When RbScTe2 (R-3m) is calculated with PET-OMat-S (machine-learned potential), the isotropic shear modulus μ (Hill approximation) is 17.56 GPa, the E$_{VRH}$ is 43.85 GPa, the C$_{11}$ is 53.35 GPa, the C$_{12}$ is 14.67 GPa, the C$_{13}$ is 18.00 GPa and the C$_{33}$ is 53.40 GPa. When NaOsO3 (Pnma) is calculated with MACE-MPA-0 (machine-learned potential), the isotropic shear modulus μ (Hill approximation) is 69.41 GPa, the E$_{VRH}$ is 179.8 GPa, the Voigt-Reuss-Hill Poisson ratio ν$_{VRH}$ is 0.295, the aggregate compressional wave velocity V$_{P}$ is 5.531 km/s, the polycrystalline transverse sound velocity is 2.981 km/s and the θ$_{D}$ from the mean sound velocity is 444.0 K. Measurements on it find a Debye temperature of 462 K (from the low-temperature heat capacity, on a compressed powder). When Zn$_{4}$Cu$_{2}$La (I4/mmm) is calculated with MACE-MPA-0 (machine-learned potential), the isotropic shear modulus μ (Hill approximation) is 32.30 GPa, the E$_{VRH}$ is 85.00 GPa, the C$_{11}$ is 114.7 GPa, the C$_{12}$ is 64.04 GPa, the C$_{13}$ is 42.21 GPa and the C$_{33}$ is 168.7 GPa. We ran SevenNet-0 (machine-learned potential) on Ag$_{2}$LuO$_{4}$ (I4$_{1}$/a) and found that its isotropic shear modulus μ (Hill approximation) is 43.25 GPa, its E$_{VRH}$ is 115.7 GPa, its C$_{11}$ is 179.7 GPa, its C$_{12}$ is 79.82 GPa, its C$_{13}$ is 80.36 GPa and its C$_{33}$ is 238.6 GPa. We ran PET-OMAD-S (machine-learned potential) on SrAg2Te2 (I4/mmm) and found that its isotropic shear modulus μ (Hill approximation) is 19.13 GPa, its E$_{VRH}$ is 50.84 GPa, its C$_{11}$ is 80.54 GPa, its C$_{12}$ is 23.95 GPa, its C$_{13}$ is 36.79 GPa and its C$_{33}$ is 95.25 GPa. We ran PET-OMat-S (machine-learned potential) on Li$_{6}$NCl$_{3}$ (P$\bar{3}$m1) and found that its isotropic shear modulus μ (Hill approximation) is 25.76 GPa, its E$_{VRH}$ is 62.93 GPa, its C$_{11}$ is 77.56 GPa, its C$_{12}$ is 24.52 GPa, its C$_{13}$ is 15.82 GPa and its C$_{33}$ is 72.73 GPa. We ran MACE-MPA-0 (machine-learned potential) on NbHf$_{2}$Ge (P4/mmm) and found that its isotropic shear modulus μ (Hill approximation) is 56.40 GPa, its E$_{VRH}$ is 150.1 GPa, its C$_{11}$ is 196.5 GPa, its C$_{12}$ is 140.7 GPa, its C$_{13}$ is 98.07 GPa and its C$_{33}$ is 265.3 GPa. When Sc3RhAl3Sn2 (P-62m) is calculated with PBEsol, the isotropic shear modulus μ (Hill approximation) is 61.65 GPa, the E$_{VRH}$ is 152.2 GPa, the C$_{11}$ is 159.5 GPa, the C$_{12}$ is 55.11 GPa, the C$_{13}$ is 64.47 GPa and the C$_{33}$ is 173.2 GPa. We ran SevenNet-0 (machine-learned potential) on ordered Ba$_{0.25}$Ca$_{0.75}$O (Pm$\bar{3}$m) and found that its isotropic shear modulus μ (Hill approximation) is 52.05 GPa, its E$_{VRH}$ is 131.4 GPa, its Voigt-Reuss-Hill Poisson ratio ν$_{VRH}$ is 0.262, its aggregate compressional wave velocity V$_{P}$ is 6.348 km/s, its polycrystalline transverse sound velocity is 3.606 km/s and its θ$_{D}$ from the mean sound velocity is 467.2 K. We ran r2SCAN on Ga$_{2}$ZnMn$_{5}$ (I4/mmm) (remark: doubtful) and found that its isotropic shear modulus μ (Hill approximation) is 56.51 GPa, its E$_{VRH}$ is 139.4 GPa, its C$_{11}$ is 143.5 GPa, its C$_{12}$ is 54.69 GPa, its C$_{13}$ is 69.07 GPa and its C$_{33}$ is 114.0 GPa. We ran PBEsol on Li3AlGa2O6 (Cm) and found that its isotropic shear modulus μ (Hill approximation) is 40.93 GPa, its E$_{VRH}$ is 106.3 GPa, its highest Gamma-point phonon wavenumber of the calculated cell is 855.5 cm^-1, its ΔH$_{mix}$ relative to LiAlO$_{2}$ (R3m) and LiGaO$_{2}$ (R3m) is -1.609 meV atom⁻¹, its Voigt-Reuss-Hill Poisson ratio ν$_{VRH}$ is 0.298 and its aggregate compressional wave velocity V$_{P}$ is 6.192 km/s. We ran HSE06 on ordered RhAsTe$_{0.75}$Se$_{0.25}$ (R3) and found that its isotropic shear modulus μ (Hill approximation) is 90.57 GPa, its E$_{VRH}$ is 223.2 GPa, its ΔH$_{mix}$ relative to RhAsTe (P213) and RhAsSe (P213) is 18.66 meV atom⁻¹, its Voigt-Reuss-Hill Poisson ratio ν$_{VRH}$ is 0.232, its aggregate compressional wave velocity V$_{P}$ is 5.513 km/s and its polycrystalline transverse sound velocity is 3.256 km/s.